1. Mg2Y2Cu2AsP3 (Cm): r2SCAN meta-GGA average volume per atom 19.3 Å³ per atom
2. rhombohedral ordered Ba₀.₅Ca₀.₅Se (#166): HSE06 hybrid DFT average volume per atom 31.1 Å³ per atom
3. tetragonal Nb₅VIn₂ (#139): DFT (PBEsol) average volume per atom 17.8 Å³ per atom
4. ilmenite-type MgGeO₃ (#148): rev-vdW-DF2 average volume per atom 9.9 Å³ per atom [measured: volume 9.67 Å³/atom (diffraction)]
5. rhombohedral V₂GaC (#166): DFT (PBEsol) average volume per atom 11.7 Å³ per atom
6. rhombohedral Mg₃ZnGe₂O₈ (#166): SevenNet-l3i5 (machine-learned potential) average volume per atom 10.5 Å³ per atom
7. cubic Na₂AuBr (#225): vdW-DF-cx average volume per atom 23.7 Å³ per atom
8. CsCl-type CoFe: HSE06 hybrid DFT average volume per atom 11.8 Å³ per atom [measured: volume 11.66 Å³/atom (diffraction)]